At the PET-OMat-S (machine-learned potential) level, RhMn3Ti2Zr2 in P4/mmm (4:4 superlattice) (remark: doubtful: it relaxed to a cell whose proportions differ from the given one's by over 8%) shows a mean atomic volume of 15.2 Å3/atom.

At the SevenNet-0 (machine-learned potential) level, IrCoLiSi in F-43m (1:1 superlattice) shows a mean atomic volume of 11.6 Å3/atom.

According to HSE06 hybrid DFT, Cs2MnCdBr6 in P-6m2 (2 + 2 superlattice) (remark: not the ground state) has a mean atomic volume of 35.6 Å3/atom.

At the r2SCAN meta-GGA level, HgIn4SeTeS in P2/m (1:1 superlattice) shows a mean atomic volume of 26.2 Å3/atom.

According to BLYP, AuPdLi in P-4m2 (2:2 superlattice) has a mean atomic volume of 19.6 Å3/atom.

At the HSE06 hybrid DFT level, Mg2SeS in Pmc21 (1 + 1 superlattice) shows a mean atomic volume of 24.4 Å3/atom.

According to GGA-PBEsol, Hg2Cd2SeTe3 in P3m1 (2:2 superlattice) has a mean atomic volume of 32.7 Å3/atom.

At the r2SCAN meta-GGA level, GaAlZnLaGe in P4mm (1:1 superlattice) shows a mean atomic volume of 20.0 Å3/atom.

At the PET-OMat-S (machine-learned potential) level, L21 SnCo2Ti shows a mean atomic volume of 14.1 Å3/atom. When it is measured, the volume is 13.96 Å³/atom (diffraction).

At the MACE-MPA-0 (machine-learned potential) level, Cu3Au-type Ir3Ti shows a mean atomic volume of 14.6 Å3/atom. Experiment gives it a volume of 14.36 Å³/atom (diffraction).

At the r2SCAN meta-GGA level, InBAl4P2Sb4 in Pmm2 (1:1 superlattice) shows a mean atomic volume of 25.2 Å3/atom.

According to SevenNet-0 (machine-learned potential), CuCoWTi in Pm (remark: doubtful: it relaxed to a cell whose proportions differ from the given one's by over 8%) has a mean atomic volume of 13.6 Å3/atom.

According to r2SCAN meta-GGA, Sn2Cu2Ca in C2/m has a mean atomic volume of 21.1 Å3/atom.

At the r2SCAN meta-GGA level, MgBaPH in P3m1 shows a mean atomic volume of 21.3 Å3/atom.

At the r2SCAN+SOC level, SnIrSe in P2_1/c shows a mean atomic volume of 20.4 Å3/atom.

According to r2SCAN meta-GGA, InAu3Cu3Ag in P-6m2 (3:3 superlattice) has a mean atomic volume of 15.9 Å3/atom.

At the GGA-PBEsol level, RhCoLa2Sr2 in C2/m (2:2 superlattice) shows a mean atomic volume of 30.3 Å3/atom.

According to WC, Rb2Sn2AsBi in P3m1 has a mean atomic volume of 36.5 Å3/atom.

According to r2SCAN meta-GGA, GaAlPt2Rh in Cmmm (2:2 superlattice) has a mean atomic volume of 14.6 Å3/atom.

According to GGA-PBEsol, V2BiInO8 in P2/c (2:2 superlattice) has a mean atomic volume of 11.7 Å3/atom.

According to r2SCAN meta-GGA, BiLuYO2 in Cmme (2:2 superlattice) has a mean atomic volume of 19.6 Å3/atom.

At the r2SCAN meta-GGA level, InAlV4C2 in P-3m1 (2:2 superlattice) shows a mean atomic volume of 12.6 Å3/atom.

At the r2SCAN meta-GGA level, Ni2ZrSiGe in I4mm (1:1 superlattice) shows a mean atomic volume of 14.1 Å3/atom.

At the GGA-PBEsol level, SnNi6Sb in P-6m2 (1:1 superlattice) shows a mean atomic volume of 12.4 Å3/atom.

According to SG4, CdMgTe2 in P-3m1 (3:3 superlattice) has a mean atomic volume of 26.4 Å3/atom.

At the PET-OMat-S (machine-learned potential) level, PtNiYbAs2 in P4/mmm (2:2 superlattice) (remark: doubtful: it relaxed to a cell whose proportions differ from the given one's by over 8%) shows a mean atomic volume of 17.3 Å3/atom.

According to GGA-PBEsol, Fe2PtPdSiGe in P4mm (1 + 1 superlattice) has a mean atomic volume of 13.2 Å3/atom.

According to SevenNet-l3i5 (machine-learned potential), NiPt2Hf3 in P2_1/m has a mean atomic volume of 18.0 Å3/atom.

According to PET-OMAD-S+D3(BJ) (machine-learned potential), CaMgPb2P4 in P2221 (2 + 2 superlattice) has a mean atomic volume of 27.3 Å3/atom.

At the PET-OMat-S (machine-learned potential) level, orthorhombic NiTiSi in Pnma shows a mean atomic volume of 13.2 Å3/atom. Experiment gives NiTiSi (Pnma) a volume of 13.19 Å³/atom (diffraction).

According to r2SCAN meta-GGA, W6MoNb in Pmmm (1:1 superlattice) has a mean atomic volume of 16.1 Å3/atom.

At the MACE-MPA-0 (machine-learned potential) level, Ge2SnPbC2 in Pmm2 (2:2 superlattice) (remark: doubtful: the cells may differ in a second way, such as a distortion that only some of them made, so their differences needn't come from the stated change) shows a mean atomic volume of 19.4 Å3/atom.